First-principles data

crystal  space group  case  experiment  theory  remark  result
orthorhombic KHI2  Immm, orthorhombic  -  -  r2SCANh  -  high-frequency relative permittivity 3.06; frequency of the lowest Γ-point optical mode 46 cm⁻¹; maximum zone-center phonon frequency with LO-TO splitting 1187 cm⁻¹
rhombohedral LuYSbS  R3m, rhombohedral  -  -  Meep, on r2SCAN  -  extinction ratio of the wire-grid polariser at a wavelength of 193 nm 23.4 dB; wire-grid transmittance T at λ = 193 nm 28 %
orthorhombic Sr3AgHClF3(017)  Imm2, orthorhombic  -  -  r²SCAN  may be polar  surface energy σ 0.43 J/m2
orthorhombic Ti3VB6  Amm2, orthorhombic  -  -  r²SCAN  -  formation energy per atom -1.03 eV/atom
triclinic In2Sn5Ir4Te6  P1, triclinic  -  -  r²SCAN  -  formation energy per atom -0.37 eV/atom
tetragonal LiBe2BO4  I-42m, tetragonal  temperature: 300  -  Boltzmann equation in PET-MAD, on a structure that the potential relaxed and DFT didn't  -  relative coherence contribution to the lattice thermal conductivity at 300 K (BTE, machine-learned potential) 0.51 %; four-phonon scattering rate normalized to the total rate for heat-carrying phonons at 300 K (BTE with MLP force constants) 2.4 %; cutoff MFP giving half of the total lattice thermal conductivity at 300 K by the BTE with a machine-learned force field 92.8 nm; lattice thermal conductivity κa at 300 K (Boltzmann transport, ML potential) 90.36 W/mK; bb component of the lattice thermal conductivity tensor at 300 K (BTE with MLIP force constants) 90.36 W/mK; lattice thermal conductivity κL in the c direction at 300 K from the phonon BTE with a machine learning interatomic potential 92.05 W/mK
orthorhombic Th2P3S  Pmma, orthorhombic  wavelength: 633, thickness: 10  -  r²SCAN  -  minimum plasma frequency over polarization directions 1.20 eV; second-largest principal plasma energy ħω_p as a fraction of the largest 0.61; reflectance (633 nm) 33 %; −ε1/ε2 at 633 nm 0.00; lightness in CIE L*a*b* colour space 67; CIE a* 0.00
rhombohedral InSnTe2  R-3m, rhombohedral  spin-orbit: if heavy  Sn0.5In0.5Te (alloy, Fm-3m): electron–phonon coupling constant 0.7542 (doped, by McMillan's formula, McMillan formula from Tc and calorimetric Debye temperature)  Eliashberg theory (on r2SCAN's linear response, with PBEsol's spin-orbit correction)  -  isotropic Migdal–Eliashberg critical temperature 5.2 K; anisotropic Migdal–Eliashberg critical temperature Tc (r²SCAN, SOC-corrected where applicable) 5.2 K; electron-phonon coupling parameter λel-ph 1.01; Allen-Dynes logarithmic average frequency ωln (r2SCAN, any SOC correction included) 7.4 meV; linear specific heat coefficient γel (r2SCAN, incl. any SOC correction) 7.90 mJ/(mol K²); r2SCAN London penetration depth λL in the clean limit, including any SOC correction 61 nm
Dy3PbB  Pm-3m  (310) surface  -  r²SCAN  -  surface energy σ 1.33 J/m2
monoclinic K2LiAsO4  P2_1, monoclinic  -  -  r²SCAN  -  bulk modulus 42 GPa
hexagonal LiBaP  P6_3/mmc, hexagonal  -  -  r2SCAN+rVV10  -  shear modulus G 32 GPa; modulus of elasticity 77 GPa
tetragonal LiPo4Te3  P4/nmm, tetragonal  -  -  r²SCAN  -  width of the transparency window above the lowest plasmon 0.47 eV; bandwidth of hyperbolic dispersion 1.02 eV; chroma 2; lightness in CIE L*a*b* colour space 96; CIE a* -1; b* 2